Simulation summary

We ran HSE06 on Ba₃EuH₄Cl₄ [I4mm, no. 107] and found that its largest spin moment on one atom is 6.871 μB and its energy of mixing from EuHCl and BaHCl in the P4/nmm structure is 9.815 meV/atom.
We ran PBEsol on Co₃Se₄O₁₀Cl₂ [C2/m, no. 12] and found that its largest spin moment on one atom is 2.512 μB.
We ran PBEsol on KGdS₂ [R3̄m, no. 166] and found that its largest spin moment on one atom is 6.776 μB.
When a (112̄0)-oriented surface of copper chromium disulfide (CuCrS₂) [R3m, no. 160] (film thickness 3.5 Å) is calculated with PBEsol, the largest spin moment on one atom is 2.832 μB.
We ran r2SCAN+D3(BJ)-ATM on vanadium(IV) oxyfluoride (VOF₂) [Pnn2, no. 34] and found that its largest spin moment on one atom is 0.816 μB.
We ran rVV10 on a neutral vacant gallium site (VGa) in ordered In₀.₇₅Ga₀.₂₅Se [R3m, no. 160] (supercell of 32 atoms) and found that its largest spin moment on one atom is 0.102 μB.
When Ag₂MnCr₂S₆ [C2/m, no. 12] is calculated with WC, the largest spin moment on one atom is 3.178 μB.
We ran HSE06 on Cu₃Nb₂O₈ (0 1 0) [P1̄, no. 2] (film thickness 14.4 Å) (remark: not the ground state) and found that its largest spin moment on one atom is 0.760 μB.
We ran TASK on Mn2ZrWO8 [Cmmm] (remark: not the ground state) and found that its largest spin moment on one atom is 3.907 μB.
When CaFeO₂Cl [C2/m, no. 12] is calculated with r2SCAN+rVV10 (remark: not the ground state), the largest spin moment on one atom is 3.924 μB.
When CsRb₃RhO₄ [Cm, no. 8] is calculated with r²SCAN, the largest spin moment on one atom is 1.634 μB, the median energy of the optical transitions is 5.965 eV and the energy of mixing from Cs4RhO4 and Rb4RhO4 in the C2/m structure is 5.780 meV/atom.
When a (110) film of TiTaMnIr (about 9 Å thick, with Co for the outermost Ir) is calculated with PBEsol (remark: doubtful), the largest spin moment on one atom is 0.392 μB.
When double perovskite barium holmium tantalate is calculated with MS1, the largest spin moment on one atom is 3.885 μB.
When a rhenium substitutional on strontium (ReSr) in tetragonal strontium titanium trioxide (substitution level 1/8) is calculated with TASK, the largest spin moment on one atom is 2.784 μB.
We ran PBEsol on a lead substitutional on manganese (PbMn) in quadruple perovskite YMn₃Al₄O₁₂ (substitution level 1/6) (remark: not the ground state) and found that its largest spin moment on one atom is 3.659 μB.
We ran LDA on a free-standing 2D crystal of tolbachite (copper dichloride) [C2/m, no. 12] (2 ML) and found that its largest spin moment on one atom is 0.459 μB.
When a sheet of CuAsF5 [C2/c] (1 layer) is calculated with LDA (remark: not the ground state), the largest spin moment on one atom is 0.000 μB.
We ran AK13 on MgFeF₄ [C2/c, no. 15] and found that its largest spin moment on one atom is 3.775 μB.
When CrVP₂O₈F₂ [P1̄, no. 2] is calculated with PBEsol, the largest spin moment on one atom is 2.209 μB.
We ran MS-PBEl on K₂FeGeTe₄ [I4̄2m, no. 121] and found that its largest spin moment on one atom is 3.397 μB.
When Ta₂VO₆ [P3̄1m, no. 162] is calculated with PBEsol+U, the largest spin moment on one atom is 2.652 μB.
We ran r2SCAN+rVV10 on SrFe₂OSe₂ [Pmmn, no. 59] (remark: not the ground state) and found that its largest spin moment on one atom is 3.318 μB. In experiments on SrFe2OSe2 (Pmmn), the ordered moment is 3.46 μB (for Fe, 10 K, neutron powder diffraction).
We ran HSE06 on Fe2GaSi [P4/mmm] (remark: doubtful: the run may have ended in a false, metastable or unconverged electronic or spin state) and found that its largest spin moment on one atom is 0.038 μB.
We ran PBEsol+U on CuZnP₂O₇ [C2, no. 5] and found that its largest spin moment on one atom is 0.808 μB.
When LiMnF₄ (0 1 0) [P2₁/c, no. 14] (film thickness 7.0 Å) is calculated with LDA+U, the largest spin moment on one atom is 3.750 μB.
We ran r²SCAN on RaIrPtO₆ [P312, no. 149] and found that its largest spin moment on one atom is 1.357 μB.
When PdSi₁₅O₃₂ [P1, no. 1] is calculated with PBEsol, the largest spin moment on one atom is 0.715 μB.
We ran LDA on a slab model of the (001) surface of Ta₄Mo (~8 Å thick ({100} of the parent cubic lattice), outermost Ta replaced by Zr) (remark: doubtful: a missing or small moment may come from starting with too little spin, or none) and found that its largest spin moment on one atom is 0.001 μB.
When a free-standing 2D crystal of InSnCrF₆ [P3, no. 143] (1 monolayer) is calculated with MS1, the largest spin moment on one atom is 2.845 μB.
We ran LDA+U on MgVO₃ [Cmcm, no. 63] and found that its largest spin moment on one atom is 1.025 μB.
We ran r²SCAN on CrAuF6 [R-3] and found that its largest spin moment on one atom is 2.244 μB.
When MnHgC4N4Se4 [P1] is calculated with PBEsol (remark: doubtful: it relaxed to a cell whose proportions differ from the given one's by over 8%), the largest spin moment on one atom is 3.852 μB.